Computed values

PbS2 (Pnnm)
functional: sX-LDA
calculated VBM–CBM gap: 0.69 eV

orthorhombic S1 Se1 Sn1 (No. 24)
functional: HSE12s
calculated VBM–CBM gap: 2.60 eV
measured: S1 Se1 Sn1 (alloy, P-3m1): band gap = 1.59 eV (nanostructure, diffuse reflectance)

tetragonal Ag1 La1 Mg1 Y1 (No. 99)
functional: TPSS
calculated VBM–CBM gap: 0.00 eV

Au3Zn2Al (Cmmm)
functional: HSE03
calculated VBM–CBM gap: 0.00 eV

rhombohedral Ni2 Pt1 Si4 (No. 166), under an applied pressure of 3 GPa
functional: r²SCAN+rVV10+SOC
calculated VBM–CBM gap: 0.00 eV

cubic Co2 Fe1 Ga1 (No. 225), +2.4% biaxial strain in (001), no Poisson relaxation
functional: PBEsol
calculated VBM–CBM gap: 0.00 eV
measured: unstrained Co2 Fe1 Ga1 (Fm-3m): band gap = 0 eV (metallic, no gap)

K2RbLaI6 (R3)
functional: r²SCAN0
calculated VBM–CBM gap: 5.77 eV

CdZnGeSe4 (I-4), -1.2% uniaxial strain along [100]
functional: optB88-vdW
calculated VBM–CBM gap: 0.82 eV

tetragonal Co1 Fe1 Mn1 Ni1 (No. 119)
functional: PBEsol+DMFT
calculated VBM–CBM gap: 0.00 eV

cubic copper(I) oxide (No. 224), (111) in-plane biaxial strain of -1.5%
functional: PBEsol
calculated VBM–CBM gap: 0.52 eV
measured: unstrained Cu2O (cuprite, simple cubic, Pn-3m): band gap = 2.12 eV (300 K, time-resolved two-photon photoemission)

cubic Be3 Hg1 Se4 (No. 215)
functional: r²SCAN-L
calculated VBM–CBM gap: 1.91 eV

cubic platinum digermanide (No. 225)
functional: r²SCAN+rVV10
calculated VBM–CBM gap: 0.00 eV
measured: PtGe2 (Pnnm): band gap = 0 eV (metallic, no gap)